Calculated properties

Al$_4$GeHfO$_{10}$ [Amm2], under 2.5 GPa pressure by HSE06 -> calculated direct gap E$_g$,dir 6.032 eV
HfPt$_4$S$_{10}$ [C2/m] by r2SCAN+rVV10+SOC -> calculated direct gap E$_g$,dir 1.212 eV
CuAl$_3$As$_2$Te$_2$ [P$\bar{4}$m2] by HSE06 -> calculated direct gap E$_g$,dir 1.599 eV
Ga$_2$Sc$_2$AlN$_5$ [R3m] by evGW0@r2SCAN -> calculated direct gap E$_g$,dir 2.738 eV
Cd$_2$Mg$_3$STe$_4$ [R3m] by r2SCAN0 -> calculated direct gap E$_g$,dir 2.511 eV
SnGe5Se5Te [P3m1], at 1 GPa by HSE06 -> calculated direct gap E$_g$,dir 0.622 eV
YCuOTe [P4/nmm] by HSE06 -> calculated direct gap E$_g$,dir 2.685 eV
CsK3AuCl3 [Pm-3m], +3% biaxial strain in the (111) plane by HSE06 -> calculated direct gap E$_g$,dir 4.629 eV
CdHgZn$_2$S$_4$ [Cm], under 4 GPa pressure by DD-r2SCANH -> calculated direct gap E$_g$,dir 2.537 eV
Na4Br2IClF4 [Amm2] by r2SCAN+SOC -> calculated direct gap E$_g$,dir 1.940 eV
In$_3$AlP$_2$As$_2$ [R3m] by MN12-SX -> calculated direct gap E$_g$,dir 0.827 eV
skippenite (Bi$_2$Se$_2$Te) by PBEsol+D3(BJ) -> calculated direct gap E$_g$,dir 0.622 eV [experiment: Bi2Se2Te (alloy, R-3m): band gap = 0.25 eV (ARPES at 10-80 K)]
MgLuAlO$_4$ [Imma], uniaxial ε_[010] = +2%, ε$_⊥$ = 0 by HSE06 -> calculated direct gap E$_g$,dir 4.890 eV
Ag2InF5 [Immm] by r²SCAN -> calculated direct gap E$_g$,dir 1.359 eV
GeIBr [Pmn2$_1$] by HSE06 -> calculated direct gap E$_g$,dir 2.450 eV
Ge$_3$Si [P$\bar{4}$m2], uniaxial [001] strain of +3% by HSE06 -> calculated direct gap E$_g$,dir 1.328 eV
B2AsN [P-4m2], +0.5% biaxial strain in the (001) plane by r2SCAN+D3(BJ)-ATM -> calculated direct gap E$_g$,dir 0.170 eV
NaLuO2 [P63/mmc] by AM05 -> calculated direct gap E$_g$,dir 3.524 eV
BN [Fmm2], shear strain of +3% between the [100] and [010] directions by rVV10 -> calculated direct gap E$_g$,dir 4.522 eV [experiment: BN (hexagonal (layered), P63/mmc): smallest direct gap = 6.42 eV (film, 300 K, photocurrent excitation spectroscopy)]
ZnSiO$_3$ [R3c] by WC -> calculated direct gap E$_g$,dir 3.767 eV
Zn2HgSe2Te [Cm], +0.75% shear strain between [100] and [010] by HSE06 -> calculated direct gap E$_g$,dir 0.307 eV, ΔE vs. the undeformed cell 0.199 meV per atom, shear stress τ 0.260 GPa
hexagonal MoTe$_2$, uniaxial [1$\bar{1}$00] strain of -0.5% by HSE06 -> calculated direct gap E$_g$,dir 1.425 eV [experiment: unstrained MoTe2 (P63/mmc): smallest direct gap = 1.03 eV (room-temperature photoluminescence)]
Ag2SrGeCl6 [R3] by r²SCAN -> calculated direct gap E$_g$,dir 3.473 eV
gamma′-GaSe [R-3m] by r2SCAN0 -> calculated direct gap E$_g$,dir 2.631 eV [experiment: GaSe (2H epsilon layered hexagonal, P-6m2): smallest direct gap = 2.02 eV (300 K, optical absorption)]
BaY2O4 [Fd-3m], +1.5% biaxial strain in the (110) plane by HSE06 -> calculated direct gap E$_g$,dir 5.178 eV
Ti$_3$N$_2$O$_3$ [Cmcm] by HSE06 -> calculated direct gap E$_g$,dir 2.893 eV
Hf$_2$ZrGeO$_8$ [I$\bar{4}$2m] by TASK -> calculated direct gap E$_g$,dir 5.642 eV
CdZn$_4$Se$_4$Te [Imm2], under 0.5 GPa pressure by mBEEF -> calculated direct gap E$_g$,dir 1.315 eV
Fr$_2$BaSrF$_6$ [Fm$\bar{3}$m], (111) in-plane biaxial strain of +2% by TASK -> calculated direct gap E$_g$,dir 8.882 eV
CsPbGaCl$_6$ [P312] by N12-SX -> calculated direct gap E$_g$,dir 4.780 eV
Ba$_2$HFCl$_2$ [P$\bar{4}$m2], using the Sr$_2$HFCl$_2$ cell parameters by WC -> calculated direct gap E$_g$,dir 3.431 eV
CsRbWF$_6$ [P3m1] by HSE06 (remark: doubtful) -> calculated direct gap E$_g$,dir 1.355 eV